Compound	Symmetry	System	Theory	Result	measured
zinc-blende GaN	F-43m	temperature: 300, grain: 1	r2SCAN	c-axis phonon thermal conductivity κph at T = 300 K (Boltzmann transport equation, r²SCAN meta-GGA) 224.05 W/(m·K)	GaN (P63mc): thermal conductivity 200 W/(m K) (along c)
Ca2BiTaO6	P21	temperature: 300	r2SCAN	c-axis phonon thermal conductivity κph at T = 300 K (Boltzmann transport equation, r²SCAN meta-GGA) 1.90 W/(m·K)	-
pyrite-type ruthenium disulfide	Pa-3, cubic	temperature: 300	r2SCAN	c-axis phonon thermal conductivity κph at T = 300 K (Boltzmann transport equation, r²SCAN meta-GGA) 29.22 W/(m·K); relative increase in r²SCAN κ_lat at T = 300 K on removing phonon-isotope scattering 8.4 %	thermal conductivity 20 W/(m K) (polycrystal, 300 K)
calcium polonide	P6_3/mmc, hexagonal	temperature: 300	r²SCAN+rVV10	c-axis phonon thermal conductivity κph at T = 300 K (Boltzmann transport equation, r²SCAN meta-GGA) 4.19 W/(m·K)	-
lanthanum tantalate	Pna2_1, orthorhombic	temperature: 300	r2SCAN	c-axis phonon thermal conductivity κph at T = 300 K (Boltzmann transport equation, r²SCAN meta-GGA) 2.25 W/(m·K)	-
La3BiThO4Te	P4/nmm, tetragonal	temperature: 300	r2SCAN	c-axis phonon thermal conductivity κph at T = 300 K (Boltzmann transport equation, r²SCAN meta-GGA) 1.92 W/(m·K)	-
YbTa2O6	Pnma, orthorhombic	temperature: 300	r2SCAN	c-axis phonon thermal conductivity κph at T = 300 K (Boltzmann transport equation, r²SCAN meta-GGA) 5.33 W/(m·K)	-
Bi2MgO6	Pbcn	temperature: 300, grain: 50	r2SCAN	c-axis phonon thermal conductivity κph at T = 300 K (Boltzmann transport equation, r²SCAN meta-GGA) 11.77 W/(m·K); bulk-normalised phonon thermal conductivity κph/κph,bulk at grain size d = 50 nm and T = 300 K (r2SCAN) 42 %	-